Simulation summary

Compound	Space group	Case	Functional	Remark	Result	measured
rhombohedral BaZnS2O8	R-3, No. 148	-	MACE-MPA-0 (machine-learned potential)	-	E_f -2.0 eV/atom	-
tetragonal Sr2MgZn	P4/mmm, No. 123	-	DFT-PBEsol	-	Debye temperature from elastic constants 213.6 K	-
tetragonal CdIn2SiN4	I-42m, No. 121	pressurized to 5 GPa	DFT-HSE06	without LO-TO splitting	highest-frequency Γ mode without LO–TO splitting 827 cm-1	-
tetragonal Ti3WRu4	P4/mmm, No. 123	-	DFT-r2SCAN	-	crystallographic density Dx 10.50 g/cm³; average nearest-neighbour interatomic distance 2.645 Å; cell parameter a 3.038 Å; unit-cell edge length c 12.54 Å; avg. NN distance at the W site (8 neighbors) 2.729 Å	-
hexagonal ZrMoSe4	P-6m2, No. 187	-	RPA@r2SCAN	-	E_f -1.0 eV/atom	-
Cs2H2S	C2/c	-	G0W0+BSE	-	binding energy E_bind of the lowest momentum-direct exciton 0.628 eV; energy of the lowest optically active exciton 4.272 eV; refractive index at λ = 589 nm from the Bethe–Salpeter equation 2.016	-
monoclinic Ca6S5Se	C2/m, No. 12	-2% uniaxial deformation along [100]	DFT-HSE06	-	theoretical lowest direct band-gap energy E_dir 3.897 eV	-
rhombohedral HfNF	R-3m, No. 166	-	LDA (VWN)	-	electron effective mass 1.01 m_0	-
tetragonal SrTiPt2Ga	I-4m2, No. 119	-1.5% (001) biaxial strain, out-of-plane dimension fixed	DFT-r2SCAN	-	frequency of the lowest Γ-point optical mode (negative values denote imaginary frequencies) 97.16 cm-1	-
cubic TiIr	Pm-3m, No. 221	-	DFT-r2SCAN	-	crystallographic density Dx 13.34 g/cm³; average nearest-neighbour interatomic distance 2.687 Å; cell parameter a 3.103 Å; shortest distance between iridium and a neighbouring atom 2.687 Å	-
rhombohedral Ta2CoAl3	R-3m, No. 166	-	DFT-r2SCAN	-	average volume per atom 15 A^3/atom	-
trigonal Pb3Sn3S2Se4	P-3m1, No. 164	+1.5% uniaxial deformation along [1-100]	rev-vdW-DF2	-	ΔE vs. the undeformed cell 1.146 meV atom⁻¹; uniaxial stress (tension positive) 0.870 GPa	-
RbO2Cl	Cmcm	-1% biaxial strain in the (001) plane	DFT-r2SCAN	without LO-TO splitting	highest-frequency Γ mode without LO–TO splitting 829 cm-1	-
A15 Nb3Pt	-	-	SG4	-	average volume per atom 17 A^3/atom	volume = 17.16 Å³/atom (diffraction)
cubic NbRu2Al	Fm-3m, No. 225	-	PET-OMat-S (machine-learned potential)	without LO-TO splitting	highest-frequency Γ mode without LO–TO splitting 294 cm-1	-
ZrHfNbN3	P3m1	-	DFT-r2SCAN	-	cell parameter a 3.194 Å; unit-cell edge length c 7.781 Å; crystallographic density Dx 9.773 g/cm³; average nearest-neighbour interatomic distance 2.232 Å; shortest Nb–X distance (X in the first shell) 2.230 Å; distance from niobium to the furthest atom in its first coordination sphere 2.268 Å	-